First-principles data

Task: estimate the hybrid DFT (HSE06) result for ScTaO4 [P21] (+3% shear, axes [100] and [010]).
Answer: theoretical Eg (direct) 4.699 eV

Task: estimate the hybrid DFT (HSE06) result for URh2Si2 [P4/nmm].
Answer: magnetic moment 0.47 μB/atom

Q: What does DFT (r2SCAN) give for ordered Pt3Al0.5In0.5 [P4/mmm] (67% unlike-species pairs, P4/mmm ordering)?
A: The density ρ is 17.63 g/cm³ and the mean nearest-neighbour (NN) spacing is 2.755 Å.

Task: estimate the DFT (PBEsol) result for LaCuTa2O7Cl [P4/mmm].
Answer: average DOS within approximately ±0.4 eV of the Fermi level 0.167 states/eV per atom, spin polarization near the Fermi level 3.39 % and largest on-site spin moment 0.324 μ_B
Experiment gives LaCuTa2O7Cl (phase not stated) an ordered moment of 0.69 μB (for Cu, neutron diffraction).

Q: What does DFT (PBEsol) give for distorted 1T-NbTe2 (-1% (100) biaxial strain)?
A: The average volume per atom is 24.8 Å^3/atom.
In the lab, unstrained NbTe2 (C2/m) shows a volume of 26.20 Å³/atom (diffraction).

Task: estimate the DFT-LDA result for C5H3I2N [Fmm2].
Answer: Hill-averaged shear modulus GH 6.07 GPa, Young's modulus (Voigt–Reuss–Hill average) 16.23 GPa and Hill-averaged Poisson ratio 0.337

Q: What does rMS-RPBEl give for Ti [P6/mmm] (+1% uniaxial strain along [0001], other dimensions held) (remark: doubtful: the average over energy may be far from the value at the Fermi level itself, and can even change the other way)?
A: The average DOS within approximately ±0.2 eV of the Fermi level is 0.880 states/eV per atom.

Task: estimate the PET-OMat-S (machine-learned potential) result for Sr2GaSe4 [P21/c] (remark: without LO-TO splitting).
Answer: top zone-centre optical mode 270 cm⁻¹

Q: What does vdW-DF-cx give for Rh2Co3 [I4/mmm]?
A: The magnetic moment is 0.98 μB/atom.

Q: What does PET-MAD-S 1.6 (machine-learned potential) give for K3GaH2F4 [C2/m]?
A: The average volume per atom is 15.9 Å^3/atom.

Q: What does DFT (r2SCAN) give for Co4Al3Si [P4/mmm]?
A: The average volume per atom is 11.1 Å^3/atom.

Q: What does DFT (PBEsol) give for Au2Mo2O7 [P-1] (cell parameters taken from Ag2Mo2O7)?
A: The compression modulus is 52 GPa.

Q: What does MS-PBEl give for KGdO2 [R-3m]?
A: The magnetic moment is 1.75 μB/atom.

Task: estimate the DFT (r2SCAN) result for Sc5SiSeS3 [Cm] (-3.6% (010) biaxial strain).
Answer: longest Si–neighbour distance in the first coordination sphere 2.688 Å and εzz (z normal to the (010) plane) 1.062 %

Q: What does AM05 give for PtCd2Ag2 [Cm] (remark: doubtful: it includes the strain energy of another functional's geometry)?
A: The heat of formation is -0.12 eV atom⁻¹.

Task: estimate the DFT (PBEsol) result for MgCu4P2 [R-3m] (+1% [11-20] uniaxial strain).
Answer: theoretical bandgap 0.00 eV